How well do first-principles methods describe tetragonal SrC2 (I4/mmm)?

Density. Calculations give 3.229 g/cm³ with HSE06, 3.231 g/cm³ with r2SCAN, 3.337 g/cm³ with PBEsol and 3.2 g/cm³ with PBE. Measurements give 3.2 g/cm³ (tetragonal).

Lattice constant a. Calculations give 4.104 Å with r2SCAN, 4.151 Å with BEEF-vdW, 4.11 Å with HSE06, 4.123 Å with PBE, 4.06 Å with vdW-DF3-opt2, 4.077 Å with PBE+D3, 4.069 Å with SCAN, 4.107 Å with PBE0, 4.056 Å with PBEsol, 4.078 Å with AM05, 4.085 Å with MS2, 4.099 Å with r²SCANh, 3.992 Å with LDA and 4.074 Å with rev-vdW-DF2. Measurements give 4.11 Å (tetragonal), 4.1 Å (C11, CaC2 type) and 4.12 Å (C11).

Lattice constant c. Calculations give 6.806 Å with PBE, 6.684 Å with LDA, 6.792 Å with r²SCAN0, 6.812 Å with r2SCAN, 6.735 Å with HSE06+D3, 6.804 Å with rVV10, 6.782 Å with optB86b-vdW, 6.788 Å with r²SCAN+rVV10, 6.8 Å with r²SCANh, 6.792 Å with r²SCAN+D4, 6.753 Å with PBEsol, 6.794 Å with HSE06, 6.788 Å with PBE0 and 6.839 Å with LAK. Experiment gives 6.72 Å (CaC2 type) and 6.68 Å (tetragonal).

Highest zone-center phonon (calculated without LO-TO splitting). Calculations give 1851 cm⁻¹ with PET-OMat-S (machine-learned potential), 1916 cm⁻¹ with rSCAN, 1856 cm⁻¹ with PET-OMAD-S (machine-learned potential), 1904 cm⁻¹ with r2SCAN, 1867 cm⁻¹ with PBEsol+D4, 1773 cm⁻¹ with CHGNet 0.3.0 (machine-learned potential), 1861 cm⁻¹ with PBEsol, 1857 cm⁻¹ with PBE and 1876 cm⁻¹ with MACE-MPA-0 (machine-learned potential). Experiment gives 1850 cm⁻¹ (powder) and 1847 cm⁻¹ (powder, Raman).

Formation energy. Calculations give 0.095 eV/atom with PBEsol, -0.06 eV/atom with PBE, -0.139 eV/atom with PET-MAD (a learned potential that was trained on r²SCAN), at its own relaxed structure and not DFT's, 0.114 eV/atom with LDA, -0.007 eV/atom with RPBE, -0.137 eV/atom with r2SCAN, -0.072 eV/atom with optB86b-vdW, -0.138 eV/atom with r²SCAN+rVV10, -0.204 eV/atom with PET-MAD-S 1.6 (machine-learned potential), -0.194 eV/atom with r²SCAN+D3(BJ), -0.001 eV/atom with revPBE+D3, -0.01 eV/atom with HSE06, 0.011 eV/atom with PET-OMat (a learned potential that was trained on PBE), at its own relaxed structure and not DFT's and -0.229 eV/atom with B3LYP. Experiment gives -84.5 kJ/mol, or -0.292 eV/atom (formation enthalpy, tetragonal, 298 K), -75 kJ/mol, or -0.259 eV/atom (formation enthalpy, 298 K), -18 kcal/mol, or -0.26 eV/atom (formation enthalpy, 298 K) and -84 kJ/mol, or -0.29 eV/atom (formation enthalpy, tetragonal).

Volume. Calculations give 18.92 Å³/atom with MACE-MPA-0 (a learned potential that was trained on PBE), at its own relaxed structure and not DFT's, 18.17 Å³/atom with PBEsol+D3(BJ), 19.24 Å³/atom with CHGNet 0.3.0 (machine-learned potential), 19.04 Å³/atom with r²SCANh, 19.21 Å³/atom with TPSS, 19.09 Å³/atom with r2SCAN, 18.82 Å³/atom with r²SCAN+D3, 18.49 Å³/atom with PBEsol, 19.37 Å³/atom with LAK, 19.02 Å³/atom with rSCAN, 19.11 Å³/atom with HSE06, 19.11 Å³/atom with PET-MAD (a learned potential that was trained on r²SCAN), at its own relaxed structure and not DFT's, 18.49 Å³/atom with MACE-MPA-0+D3(BJ) (machine-learned potential) and 19.3 Å³/atom with PBE. Measurements give 19.09 Å³/atom (diffraction).